Simulation summary

CsCl-type CoSi in Pm-3m by WC -> N(E) within ~0.2 eV of EF 0.880 states/eV per atom, spin polarization near EF -54.93 %, largest single-site spin moment (m_max) 0.499 μ_B
CuMgO2 in P-6m2, hexagonal by LDA -> N(E) within ~0.2 eV of EF 0.451 states/eV per atom, avg. Fermi velocity vF 2.944 10⁵ m/s
ordered Ta0.5Nb0.5C in Imm2, orthorhombic by SevenNet-0 (machine-learned potential) -> G_Hill 109.7 GPa, modulus of elasticity (Hill average) 288.4 GPa, polycrystalline Poisson's ratio ν (Hill average) 0.315, polycrystalline longitudinal elastic wave velocity vl 6.209 km/s, isotropic aggregate VS 3.227 km/s, Debye temperature from elastic constants 473.1 K
AsBaISr in R3m, rhombohedral by PBEsol -> formation energy -1.53 eV/atom
CoFe in Pm-3m, cubic by r2SCAN -> energy relative to the P-6m2 phase -827.1 meV/atom, polycrystalline Poisson's ratio ν (Hill average) 0.252, polycrystalline longitudinal elastic wave velocity vl 6.545 km/s, isotropic aggregate VS 3.767 km/s, Debye temperature from elastic constants 551.8 K
GeO2 in P3221, at 9 GPa by rigid-ion Morse (force field) -> atomic volume 12.4 Å3/atom; vs measured: GeO2 (P3121) at ambient pressure: volume = 13.54 Å³/atom (298 K, diffraction)
glaserite-type K1.5Na0.5SeO4, +1.5% uniaxial strain along [1-100] by r2SCAN -> atomic volume 15.9 Å3/atom; vs measured: unstrained K1.5Na0.5SeO4 (P-3m1): volume = 16.29 Å³/atom (diffraction)
AsLaRh in I4_1md, tetragonal, -1.5% uniaxial strain along [110] by r2SCAN -> mean lateral strain ε_lat 0.499 %
B5P3As2 in R3m, +3% biaxial strain in the (0001) plane, other dimensions held by PBE0 -> calculated Eg^dir 3.896 eV
Cu2Ni in Fm-3m, cubic by PBE -> atomic volume 13.8 Å3/atom
CoGePt5Si2 in Pm, monoclinic, +2% biaxial strain in the (001) plane by PBEsol -> cell parameter a 6.442 Å, length of lattice vector b 3.670 Å, c-axis lattice parameter 6.280 Å, volumetric mass density 15.02 g/cm³, mean NN distance 2.389 Å, distance from cobalt to the closest atom in its first coordination shell 2.317 Å
RuSe2 in Pnnm, orthorhombic by PBEsol -> electron effective mass m* 0.50 m0